DFT results

crystal  space group  system  functional  remark  result  lab value
Sr2TbRuO6  P21/c  -  r2SCAN  4f moments left out  site magnetic moment (max.) 1.60 μ_B; μ_0M_s 0.00 T; FM stabilisation energy against the most favourable competing order -35 meV per magnetic atom  ordered moment 4.98 μB (powder, for Tb, 10 K, neutron diffraction)
Sc2Mg2Co  I4/mmm  -  r²SCAN+rVV10  -  total magnetic moment per atom 0.00 μB per atom  -
beta-HfMo2O8  -  temperature: 300, mass of: Hf, mass: 91.2  Boltzmann equation in r²SCAN, with Hf's mass set to 91.2  -  orientation-averaged phonon thermal conductivity at 300 K from the Boltzmann transport equation using r²SCAN and a modified mass for one element 2.51 W/mK; r2SCAN Boltzmann-transport lattice thermal conductivity κl along the best-conducting direction at 300 K after mass substitution on one element 3.01 W/mK; lattice thermal conductivity along the least conductive direction at 300 K (BTE, r2SCAN, one element's atomic mass modified) 2.05 W/mK; ratio of κph along the most conductive direction to that along the least conductive at 300 K with one element assigned a different mass (Boltzmann transport, r²SCAN meta-GGA) 1.46; r2SCAN BTE isotope-pure κph at T = 300 K, averaged over directions, with one element assigned a different mass 2.52 W/mK; mean phonon Γ/ω at 300 K (r2SCAN BTE, atomic mass of one species altered) 2.60 %  -
K2CeMnO4  P2/c  -  r²SCAN+U  -  calculated density 4.53 g cm⁻³; E_hull (compound itself excluded from the hull) 40 meV/atom  -
alpha-K2CO3  -  -  rev-vdW-DF2  -  calculated density 2.36 g cm⁻³; E_hull (compound itself excluded from the hull) 16 meV/atom  K2CO3 (monoclinic, P21/c): density 2.43 g/cm³ (given as specific gravity)
Sc2Ir3Al  Cmmm  -  r2SCAN  -  calculated density 12.41 g cm⁻³; E_hull (compound itself excluded from the hull) 29 meV/atom; cohesive energy 6.58 eV per atom; N(EF) 0.08 per eV per atom  -
ZrCoGe2  Cmcm  start: r²SCAN  G0W0@r²SCAN  -  excited-electron lifetime at 2 eV from one-shot GW 8.52 fs; G0W0 electron inelastic scattering length at 2 eV 2.7 nm; G0W0 quasiparticle lifetime of holes 2 eV below the Fermi level 5.3 fs; G0W0 hole inelastic mean free path at 2 eV 0.9 nm; G0W0 electron inelastic scattering length at 5 eV 0.9 nm  -
Nd4Cu2O7  C2/m  (101) facet  r²SCAN+U+rVV10  -  specific surface energy 1.10 J m-2  -
Sm2Ru3Ga5  Ibam  -  r2SCAN  -  mean atomic volume 18.1 Å3/atom  -
Li2SiSe3  Cmc21  -  HSE06  -  calculated bandgap 3.28 eV  -
BiTiNbO6  P1  -  HSE06  -  mean atomic volume 13.4 Å3/atom  -
Mg3Se2S  P-3m1  -  HSE06  -  calculated bandgap 2.80 eV  -
Sc4ZrO  C2/c  (21-1) facet  r2SCAN  -  workfunction 3.11 eV  -
beta-MgMoO4  -  -  r2SCAN  -  compression modulus 94 GPa  -
Sc5Al4  P63/mcm  -  r2SCAN  -  calculated density 3.01 g cm⁻³; E_hull (compound itself excluded from the hull) 50 meV/atom; cohesive energy 4.23 eV per atom; N(EF) 0.83 per eV per atom  -
Fe8Co2Ge  C2/m  -  r2SCAN  -  E_form -0.07 eV per atom  -
Sr2Ge3O8  P-1  -  r²SCAN+rVV10  -  E_form -2.40 eV per atom  -
UCoSn  P-62m  -  r²SCAN, from the optical spectrum  -  conduction-electron plasma energy 1.95 eV  -
Ba2GeAs2  P21/c  -  HSE06  -  calculated smallest valence-to-conduction band separation at the same k-point 1.18 eV  -
Y2N  R-3m  -  a learned potential, harmonic, on a structure that the potential relaxed and DFT didn't  -  lowest zone-center optical phonon frequency (MLIP, imaginary shown as negative) 142 cm-1; ω_max(Γ) (MLIP, no LO-TO splitting) 393 cm-1; MLIP-predicted frequency of the softest cell-doubling mode (negative for an unstable mode) 47 cm-1; MLIP minimum phonon frequency ω_min (negative if imaginary, otherwise 0) 0 cm-1; highest phonon frequency from a machine-learned interatomic potential 415 cm-1; mean phonon frequency ⟨ω⟩ (MLIP) 232 cm-1  -
LiHfSe2  P-3m1  -  r²SCAN+rVV10  -  plasma frequency along the a axis 5.12 eV; plasma frequency along the b axis 5.12 eV; Drude plasma frequency for E ∥ c 1.86 eV; largest principal plasma frequency 5.12 eV  -
In2GeTe  I-42d  -  Boltzmann equation in r²SCAN+rVV10  -  wave-like tunneling fraction of the lattice thermal conductivity at 300 K from the Boltzmann transport equation with r2SCAN 1.86 %; κ_lat anisotropy (most conductive over least conductive direction) at T = 300 K in r2SCAN with a dispersion correction 1.15; lattice thermal conductivity along the least conductive direction at 300 K (dispersion-corrected r2SCAN) 4.90 W/mK; average frequency-normalised phonon broadening at 300 K from r2SCAN including dispersion interactions 1.0 %; directionally averaged lattice thermal conductivity κL at 300 K from the r2SCAN phonon BTE 5.39 W/mK  -
Ca2W3O8  Cm  -  r²SCAN+rVV10  -  calculated density 7.80 g cm⁻³; E_hull (compound itself excluded from the hull) 118 meV/atom; cohesive energy 6.60 eV per atom  -
ScMoB4  P6/mmm  -  r2SCAN  -  shear modulus 221 GPa; Young modulus 512 GPa  -
Rb2Mn3O4  Ibam  -  r2SCAN  -  mean atomic volume 16.0 Å3/atom  -
TlY5Te4  I4/m  (110) surface  r2SCAN  -  workfunction 2.83 eV  -
HgPd2Te3  P-3m1  -  r²SCAN+rVV10  -  mean atomic volume 24.5 Å3/atom  -
Heusler Co2MnGe  -  -  r2SCAN  -  width of the photon-energy range with indefinite permittivity 0.00 eV; CIELAB chroma C*ab 9; L* 72; redness (a*) -3; b* (yellowness/blueness) -9; smallest principal plasma frequency ħω_p 4.89 eV  -
TlSe-type TlInTe2  -  -  r²SCAN+rVV10  without LO-TO splitting  highest-frequency Γ mode without LO–TO splitting 189 cm-1  -
ScHfSb  P4/nmm  (001) facet  r2SCAN  -  workfunction 2.84 eV  -
KBaCu2Te4  I4mm  (105) surface  PBEsol  perhaps lowered by a distortion  specific surface energy 0.35 J m-2  -
CsTbTe4  P4/nbm  -  HSE06  4f moments left out  total magnetic moment per atom 0.00 μB per atom  -